Simulation summary

| formula | symmetry | system | method | remark | result | measured |
|---|---|---|---|---|---|---|
| tetragonal SrSnSe2 | #123 | - | PBEsol | - | frequency of the lowest Γ-point optical mode (negative values denote imaginary frequencies) -50.70 cm^-1 | - |
| tetragonal IrRhNi4Al6 | #107 | - | PBEsol | - | elastic stiffness constant C33 250.3 GPa; elastic stiffness constant C44 129.1 GPa; νH 0.322; vL (polycrystal) 6.127 km/s; aggregate shear-wave velocity VS 3.141 km/s; Debye temperature derived from elastic moduli 453.3 K | - |
| rhombohedral Zn3InBiSe6 | #146 | - | PBEsol | - | me* 0.20 m0 | - |
| Ba2LaRuO6 | P-1 | - | PBEsol | - | V/N 15.4 Å³ per atom | volume 15.59 Å³/atom (diffraction) |
| tetragonal PbSnO3 | #140 | (001) biaxial strain, ε = +1.5% | PET-MAD-S 1.6 (machine-learned potential) | - | V/N 13.8 Å³ per atom | unstrained PbSnO3 (Fd-3m): volume 15.39 Å³/atom (diffraction) |
| cubic Hf6AlGaN | #216 | - | PET-OMat-S (machine-learned potential) | - | frequency of the lowest Γ-point optical mode (negative values denote imaginary frequencies) 62.10 cm^-1 | - |
| WC-type ZrTe | - | ε_[1-100] = -3%, uniaxial | PET-MAD-S 1.6 (machine-learned potential) | - | energy relative to the unstrained structure 6.741 meV atom⁻¹; uniaxial stress (tension positive) -3.042 GPa | - |
| orthorhombic Ag3AlF8 | #21 | ε_[100] = -2%, uniaxial | PET-MAD-S 1.6 (machine-learned potential) | - | V/N 15.1 Å³ per atom | - |
| monoclinic Lu2ScAlO6 | #12 | uniaxial [010] strain of +3%, laterally clamped | DD-r2SCANH | - | calculated smallest valence-to-conduction band gap at the same k-point 6.496 eV | - |
| monoclinic HfPtS2Se2 | #8 | - | rVV10 | - | frequency of the lowest Γ-point optical mode (negative values denote imaginary frequencies) 58.46 cm^-1 | - |
| cubic KTaN2 | #227 | - | PET-MAD-S 1.6+D3(BJ) (machine-learned potential) | - | V/N 21.5 Å³ per atom | - |
| orthorhombic Mg3HfTi2Ag6 | #65 | ε_[100] = -2%, uniaxial | r²SCAN | - | a 4.261 Å; b 12.97 Å; lattice parameter c 7.778 Å; mass density 7.679 g/cm^3; ⟨dNN⟩ 2.867 Å; shortest Mg–X distance (X in the first shell) 2.857 Å | - |
| rhombohedral In2Al5As4Sb3 | #160 | ε_[0001] = -0.75%, uniaxial | r²SCAN | - | V/N 27.0 Å³ per atom | - |
| In2Ga3As5 | Cm | - | PET-OMat-S (machine-learned potential) | - | E_f -0.28 eV per atom | - |
| rhombohedral LiFeC2O6 | #148 | - | r²SCAN | not the ground state | largest atomic spin magnetic moment 4.108 Bohr magnetons | - |
| hexagonal Y6FeSb2 | #189 | - | HSE06 | - | N(E) within ~0.2 eV of EF 0.588 states/eV per atom; spin polarization ratio near the Fermi energy 40.76 %; largest atomic spin magnetic moment 2.885 Bohr magnetons | - |
| Pu2Rh2In | P4/mbm | - | LDA | - | net spin moment 1.93 μ_B/atom | - |
| orthorhombic LaPdZn | #62 | ε_[001] = -1%, uniaxial | HSE06 | - | V/N 21.9 Å³ per atom | - |
| NaAlSe2 | I4/mcm | - | PBEsol | - | K0 32 GPa | - |
| cubic TaW2Al | #225 | - | BEEF-vdW | without LO-TO splitting | highest optical phonon frequency at Γ 303 cm^-1 | - |
| monoclinic AgBiSiSe4 | #5 | C2 atomic arrangement | r²SCAN | - | V/N 28.4 Å³ per atom | - |
| ZrGe2 | I4/mmm | - | r²SCAN | - | V/N 18.1 Å³ per atom | ZrGe2 (Cmcm): volume 17.78 Å³/atom (diffraction) |
| tetragonal ordered In0.5Ga0.25Al0.25As | #121 | - | r²SCAN | - | V/N 25.5 Å³ per atom | - |
| MnFeS2 | P-4m2 | - | LDA | doubtful | frequency of the lowest Γ-point optical mode (negative values denote imaginary frequencies) 242.1 cm^-1 | - |